BaLaCuO5B (P4bm, tetragonal) was studied in r2SCAN meta-GGA, where its electron mass m* in the basal (ab) plane equals 0.67 m0 and its electron effective mass along c equals 48 m0. ScMgIrZn (F-43m) was studied in r2SCAN meta-GGA, where its imaginary part of the interband dielectric function at 0.5 eV equals 39, its imaginary part of the interband dielectric function at 0.75 eV equals 37, its imaginary part of the interband dielectric function at 1 eV equals 19, its imaginary part of the interband dielectric function at 1.25 eV equals 23, its imaginary part of the interband dielectric function at 1.5 eV equals 13 and its imaginary part of the interband dielectric function at 2 eV equals 8.2. Within r2SCAN meta-GGA, IrAsO4 (I41md, tetragonal) is found to have a magnetic moment per atom of 0.00 Bohr magnetons per atom. Within r2SCAN meta-GGA, GaCu3Ni (Cmcm, orthorhombic) is found to have a mean Bader atomic volume of nickel of 12.3 Å³, a mean Bader atomic volume of copper of 11.6 Å³ and a mean Bader atomic volume of gallium of 12.7 Å³. Ca2GeN2 (P42/mbc, tetragonal) was studied in r2SCAN meta-GGA, where its g(EF) equals 0.055 per eV per atom. CuTeF6 (P-1, triclinic) was studied in r2SCAN shifted to the HSE06 gap, where its E_onset (direct absorption, α = 1/μm) equals 3.00 eV, its calculated excess of the optical onset over the energy gap equals 0.34 eV, its E_onset (direct absorption, α = 10/μm) equals 3.03 eV, its direct optical absorption coefficient α at λ = 589 nm equals 0.00 per μm and its ideal PCE at 0.5 μm absorber thickness (direct transitions only) equals 4.0 %. As measured, C22H22O4 (P-1) has a volume of 9.62 Å³/atom (296 K, diffraction). C22H22O4 (P-1, triclinic) was studied in r2SCAN+rVV10, where its volume equals 8.7 Å³ per atom. Within r2SCAN+rVV10, K3CeSb2Te6 (C2/m) is found to have an electron effective mass along b of 3.2 m0 and an electron m* (∥ a) of 3.3 m0. SnAg2Mg3 (P4/mmm, tetragonal) was studied in r2SCAN meta-GGA, where its unscreened free-electron (Drude) plasma energy equals 7.66 eV, its lowest bare plasma energy over all polarisations equals 6.44 eV, its energy of the lowest-lying plasmon equals 10.20 eV, its −ε1/ε2 at 633 nm equals 1.9, its solar absorptance αs (opaque) equals 16 % and its T_lum (film thickness 10 nm) equals 24 %. Ga4ZnCa5 (P4/mmm, tetragonal) was studied in r2SCAN meta-GGA (remark: metallic, and in good metals electrons carry most of the heat), where its B/G equals 1.51, its longitudinal wave velocity equals 4.56 km/s, its sound velocity vT (shear mode) equals 2.70 km/s, its average speed of sound equals 2.99 km/s, its ΘD equals 308 K and its lower limit of lattice thermal conductivity equals 0.66 W/mK. MoNi12Sn3 (P4/mmm) was studied in r2SCAN meta-GGA, where its occupation n_5p per Sn atom equals 3.0 and its centroid of the occupied Sn 5p PDOS (EF = 0) equals -4.76 eV. KTlWF6 (P-31c) was studied in r2SCAN+U, where its E_f equals -2.66 eV atom⁻¹. Within r2SCAN meta-GGA, Al3Cu2FeZr2Sc (Amm2, orthorhombic) is found to have a bulk modulus of 117 GPa. Within r2SCAN meta-GGA, Sc4C2TeSe (P-6m2, hexagonal) is found to have an ε′(633 nm) of 13 and an imaginary permittivity ε″ at 633 nm of 8.3. Tl4SiSe4 (C2/c, monoclinic) was studied in r2SCAN+rVV10, where its minimum silicon–selenium bond distance d_min equals 2.28 Å and its minimum thallium–selenium bond distance d_min equals 3.01 Å. RaSiO3 (P212121) was studied in r2SCAN meta-GGA, where its energy above hull (E_hull) equals 0.0 meV atom⁻¹, its cohesion energy equals 6.10 eV atom⁻¹, its mass density equals 5.88 g/cc and its formation enthalpy with spin-orbit coupling equals -3.169 eV atom⁻¹.